When Cs<sub>2</sub>RbTlCl<sub>4</sub> (I4/mmm) (+2% uniaxial strain along [001]) is calculated with HSE06, the lowest optical phonon frequency at Γ (imaginary shown as negative) is -48.62 cm⁻¹.
We ran MS0 on As4O5 (P21/m) and found that its average electron effective mass is 0.60 m0.
We ran PET-OMat-S (machine-learned potential) on Ge3Si (P3m1) (+1% biaxial strain in the (0001) plane) and found that its average volume per atom is 23 Å³/atom.
When Co<sub>4</sub>Ni<sub>3</sub>Pt<sub>3</sub>Cu<sub>2</sub> (I4/mmm) is calculated with WC, the average DOS within approximately ±0.4 eV of the Fermi level is 1.028 states/eV per atom, the spin polarization P close to the Fermi level is -53.09 % and the maximum site-projected spin moment is 1.827 μB.
We ran r2SCAN+D3(BJ) on Bi<sub>2</sub>TlO<sub>4</sub>F (C2/m) (remark: without LO-TO splitting) and found that its top zone-centre optical mode is 487 cm⁻¹.
We ran PBEsol on SrMg<sub>2</sub>O<sub>3</sub> (Immm) and found that its theoretical bandgap is 3.3 eV.
We ran r2SCAN-L on ZnZrO<sub>3</sub> (Pnma) and found that its hole effective mass (harmonic mean over directions) is 1.071 m0.
We ran r2SCAN+SOC on Ti5Co (P4/mmm) and found that its average DOS within approximately ±0.2 eV of the Fermi level is 1.116 states/eV per atom, its maximum site-projected spin moment is 1.188 μB and its highest atom-resolved orbital moment m<sub>L</sub> in absolute value is 0.036 μB.
When TaWCN (Pmn21) is calculated with HSE06, the theoretical bandgap is 0.0 eV.
We ran HSE06 on CuIn3P2S2 (P-4m2) (remark: without LO-TO splitting) and found that its top zone-centre optical mode is 348 cm⁻¹.
We ran r2SCAN on Al<sub>2</sub>CO (R-3m) (+0.75% biaxial strain in the (10-10) plane) and found that its average volume per atom is 10 Å³/atom.
When Li2MgPbSe4 (I-4) is calculated with PBEsol (remark: doubtful), the static dielectric constant is 10.
We ran r2SCAN on Cd<sub>2</sub>SnHgS<sub>2</sub>Te<sub>2</sub> (Cm) and found that its crystallographic density D<sub>x</sub> is 5.753 g/cm³, its mean nearest-neighbour distance is 2.643 Å, its unit-cell parameter a is 13.66 Å, its cell length b is 4.657 Å, its c lattice constant is 8.011 Å and its angle between the a and c axes of the conventional cell is 102.1 °.
We ran rVV10 on ZnAt<sub>2</sub> (P4<sub>2</sub>/nmc) (remark: without LO-TO splitting) and found that its top zone-centre optical mode is 186 cm⁻¹.
We ran r2SCAN+SOC on TiNb2 (Cmcm) and found that its average volume per atom is 18 Å³/atom.
When CdZnIn4O8 (R3m) (+1.6% biaxial strain in the (0001) plane) is calculated with PBEsol, the lowest optical phonon frequency at Γ (imaginary shown as negative) is 72.57 cm⁻¹.
As measured, Sc2Te3 (Fddd) has a volume of 29.41 Å³/atom (298 K, diffraction). We ran PET-OMat-S (machine-learned potential) on Sc2Te3 (P21/m) and found that its average volume per atom is 31 Å³/atom.
We ran r2SCAN on VInSbF<sub>6</sub> (P3) and found that its maximum site-projected spin moment is 2.374 μB.
When MgAuIn (F-43m) (on the lattice of MgPtIn) is calculated with HSE06, the average DOS within approximately ±0.2 eV of the Fermi level is 0.310 states/eV per atom and the average Fermi velocity is 13.50 10⁵ m/s.
We ran DSH+SOC on SrMg4S5 (C2/m) and found that its theoretical bandgap is 4.7 eV.
When Re<sub>3</sub>Si<sub>4</sub> (I4/mmm) is calculated with HSE06, the average volume per atom is 13 Å³/atom.
We ran r2SCAN on YSc<sub>2</sub>In<sub>2</sub>N<sub>5</sub> (R-3m) (-2.25% biaxial strain in the (0001) plane) and found that its elastic strain energy is 18.66 meV atom⁻¹ and its average of the two in-plane principal stresses (tension taken as positive) is -10.62 GPa.
When PdF<sub>3</sub> (R-3c) (+5.4% shear strain between [1-100] and [11-20]) is calculated with PBEsol+DMFT, the largest lasting magnetic moment of any d shell in the paramagnetic regime is 0.585 μB, the largest unscreened (instantaneous) d-shell local moment is 1.236 μB and the effective mass enhancement is 2.280.
We ran HSE06+D3(BJ) on V<sub>8</sub>Se<sub>3</sub>S (I4mm) and found that its average volume per atom is 14 Å³/atom.